Computed values

r²SCAN gives TiCo₂Al (P4/mmm) (uniaxial strain ∥ [001]: -4.5%) a DOS within ~0.2 eV of E_F of 0.289 states/eV per atom, a mean Fermi velocity ⟨v_F⟩ of 4.376 10⁵ m/s, a spin polarisation of the electronic states near the Fermi level of 86.97 %, a largest atomic spin magnetic moment of 0.832 μ_B, a strain energy per atom of 19.12 meV/atom and an axial stress under uniaxial loading (tensile positive) of -12.05 GPa. As measured, unstrained TiCo2Al (Fm-3m) has an ordered moment of 0.35 μB (for Co). LDA gives Li2NbTaO6 (R3) a density of 5.978 g/cm³, an average nearest-neighbor distance of 1.935 angstrom, an a-axis length of 5.158 angstrom, a c-axis length of 13.88 angstrom and a mean Ta-site bond distance (CN = 6) of 1.990 angstrom. HSEsol predicts that lead dichloride (PbCl₂) (P6₃mc) has a calculated E_gap of 3.84 eV. Experimentally, PbCl2 (Pnma) has a band gap of 4.86 eV (probably a direct gap, at an unstated temperature, from optical spectra, on microcrystals embedded in NaCl). revPBE gives Li₃Hg (Fm3̄m) a calculated E_gap of 0.00 eV. rVV10 gives WMoTe4 (Pmma) an a-axis length of 14.24 angstrom, a lattice constant b of 3.599 angstrom, a c-axis length of 6.235 angstrom, a density of 8.215 g/cm³, an average nearest-neighbor distance of 2.766 angstrom and a minimum first-shell coordination distance d_min of Mo of 2.765 angstrom. PET-OMAD-S (machine-learned potential) gives rock-salt lanthanum mononitride a bulk modulus B_0 of 172 GPa. Experiment gives it a bulk modulus of 135.5 GPa (powder, high-pressure XRD). PET-MAD-S 1.6 (machine-learned potential) gives PbZnSSe (P3m1) a V/N of 27.4 A^3/atom. PBEsol predicts that yttrium orthoniobate (YNbO₄) (P4̄m2) has a V/N of 11.3 A^3/atom. In the lab, YNbO4 (C2/c) shows a volume of 12.22 Å³/atom (diffraction). LDA predicts that manganese monoxide (MnO) (C2/m) has a magnetic moment per atom of 1.54 μB per atom. r2SCAN+D3(BJ) predicts that NbPtSe2Te2 (Pm) has a DOS within ~0.2 eV of E_F of 0.590 states/eV per atom. PBE predicts that a sheet of Bi2Se3 has an a-axis length of 4.180 angstrom, an average nearest-neighbor distance of 2.923 angstrom and a separation of the outermost nuclei along the surface normal of 7.039 angstrom. PBE predicts that GaAlNSb (Pmm2) has a DOS within ~0.2 eV of E_F of 0.319 states/eV per atom and a mean Fermi velocity ⟨v_F⟩ of 7.133 10⁵ m/s. TPSS gives La₂FeAlO₆ (P4/mmm) (at 12 GPa) (remark: doubtful) a largest atomic spin magnetic moment of 1.364 μ_B. rev-vdW-DF2 predicts that Ge6O (P-31m) has a DOS within ~0.2 eV of E_F of 0.502 states/eV per atom. HSE06 gives elpasolite cesium lithium lanthanum chloride (Fm3̄m) (+1.5% [001]/[110] shear strain) a calculated E_gap of 6.32 eV. PW91 gives Zr₄CoAu (I422) (+1.2% [100]/[001] shear strain) a DOS within ~0.2 eV of E_F of 1.300 states/eV per atom.